W3NbS7Se (P3m1) by DFT (LDA) => average DOS within approximately ±0.4 eV of the Fermi level 0.211 states/eV per atom
FeCo2NiAl8 (P4/mmm), at 4 GPa by DFT-PBEsol => average DOS within approximately ±0.4 eV of the Fermi level 0.581 states/eV per atom
beta-Fe2O5P, 10 GPa by LAK => average DOS within approximately ±0.4 eV of the Fermi level 0.134 states/eV per atom, maximum local spin moment 3.918 μB [measured: Fe2O5P (Pnma) at ambient pressure: ordered moment 4.22 μB (for Fe, the larger of two iron sites, at 12.1 K)]
monoclinic Al2B4N5Sb (Cm, no. 8) by rev-vdW-DF2 (remark: doubtful: the cells may differ in a second way, such as a distortion that only some of them made, so their differences needn't come from the stated change) => average DOS within approximately ±0.4 eV of the Fermi level 0.092 states/eV per atom
cubic ordered Al0.5In0.5 (Fd-3m, no. 227) by PBE+D3(BJ) => average DOS within approximately ±0.4 eV of the Fermi level 0.454 states/eV per atom
monoclinic N3Nb2Ti (P2/m, no. 10) by DFT-PBE => average DOS within approximately ±0.4 eV of the Fermi level 0.479 states/eV per atom
monoclinic HfNbO8W2 (P2/m, no. 10) by DFT-PBEsol => average DOS within approximately ±0.4 eV of the Fermi level 0.447 states/eV per atom
trigonal FeMo2 (P-3m1, no. 164), P-3m1 chemical order, 50% hetero-pairs by DFT-PBE => average DOS within approximately ±0.4 eV of the Fermi level 0.780 states/eV per atom, spin polarization near the Fermi level 14.24 %, maximum local spin moment 2.357 μB